DFT (PBEsol) gives Co5PdNi4 in P3m1 (-1.5% biaxial strain in the (0001) plane) a unit-cell edge length a of 2.465 angstrom, a unit-cell parameter c of 20.29 angstrom, a mass density of 9.888 g/cc, an average distance from each atom to its closest neighbor of 2.432 angstrom, a distance from nickel to the closest atom in its first coordination shell of 2.423 angstrom and a maximum first-shell Ni–neighbour separation r_max of 2.655 angstrom.

MACE-MPA-0+D3(BJ) (machine-learned potential) gives Cr₂Si₆W in C222 an average volume per atom of 12.2 Å³/atom.

DFT (PBEsol) gives Sn3N4 in P31c a c33 of 186.3 GPa and a c44 of 42.56 GPa.

DFT (PBE) gives MoNiSi in F-43m a mass density of 6.901 g/cc, an average distance from each atom to its closest neighbor of 2.426 angstrom, a unit-cell edge length a of 5.603 angstrom and a Mo-site bond length averaged over the 4 nearest neighbours of 2.426 angstrom.

HSE06@PBE predicts that InS in P-6m2 (on the lattice of InSe) has a calculated band-gap energy of 1.03 eV. In the lab, unstrained InS (orthorhombic, Pnnm) shows a band gap of 2.07 eV (4.2 K).

MACE-MPA-0 (machine-learned potential) gives GeSi5N8 in Pm (-1.2% uniaxial strain along [001]) a strain-induced change in total energy of 1.545 meV/atom and a σ_uniaxial (tensile > 0) of -3.734 GPa.

DFT-LDA predicts that Bi₈CdNi in C222 has an average DOS within approximately ±0.2 eV of the Fermi level of 0.550 states/eV per atom.

PBE0@PBE predicts that Ta3NbO10 in Pm has a calculated band-gap energy of 4.33 eV.

MACE-MPA-0 (machine-learned potential) gives Cs2RbF3 in I4/mmm (+2.4% biaxial strain in the (110) plane, other dimensions held) a strain-induced change in total energy of 4.795 meV/atom and a direction-averaged in-plane stress σip (positive for tension) of 1.116 GPa.

DFT (PBE) predicts that C₂NbV in P-6m2 (on the lattice of TaNbC2) has an average distance from each atom to its closest neighbor of 2.213 angstrom and a V-site bond length averaged over the 6 nearest neighbours of 2.211 angstrom.

DFT (PBEsol) gives MgO₄Sn₃ in Amm2 an electron effective mass of 0.25 m0.

DFT (r2SCAN) predicts that La3AgGeS7 in P63 (+2% biaxial strain in the (0001) plane, other dimensions held) has an electron effective mass of 1.14 m0.

DFT-LDA gives TaTiS2Se2 in P3m1 an average DOS within approximately ±0.2 eV of the Fermi level of 0.593 states/eV per atom.

DFT-LDA predicts that scheelite-type INaO₄ (+3% biaxial strain in the (001) plane, other dimensions held) has a calculated smallest valence-to-conduction band gap at the same k-point of 1.850 eV.

PET-OMAD-S (machine-learned potential) gives HfNbSi4 in Amm2 a minimum optical phonon frequency ω_min at the Γ point (imaginary modes negative) of 121.1 cm⁻¹.

rSCAN gives HfN₆Nb₅ in P-6m2 (on the lattice of HfZr5N6) an average DOS within approximately ±0.4 eV of the Fermi level of 0.321 states/eV per atom.

HSE06@PBE predicts that As₆Ga₅In in P31m has a calculated band-gap energy of 0.95 eV.

DFT (PBEsol) gives Nb5CN4 in P-6m2 (at 12 GPa) a volume strain εV of -3.386 %.

DFT (PBEsol) gives CNbSiTa in R3m (at 5 GPa) an average DOS within approximately ±0.2 eV of the Fermi level of 0.661 states/eV per atom and a mean carrier speed at the Fermi energy of 5.138 10⁵ m/s.

DFT (PBEsol) predicts that BiGaPd₃S₂ in R-3m has a calculated band-gap energy of 0.00 eV.

WC predicts that CrLa₂O₆ in I-42m has an average volume per atom of 15.6 Å³/atom. When CrLa2O6 (C2/c) is measured, the volume is 14.26 Å³/atom (diffraction).

mBJ gives SrCdS2O8 in Amm2 an electron effective mass of 0.67 m0.

DFT-LDA predicts that BiSb₃Te₆ in R3m (+4.5% biaxial strain in the (010) plane) has a calculated band-gap energy of 0.00 eV. Measurements on unstrained BiSb3Te6 (alloy, R-3m) find a band gap of 0.17 eV (FTIR absorption edge).

optB88-vdW predicts that rock-salt ZrN in Fm-3m (at 10 GPa) has an average volume per atom of 11.8 Å³/atom. Experiment gives ZrN (Fm-3m) at ambient pressure a volume of 11.99 Å³/atom (diffraction).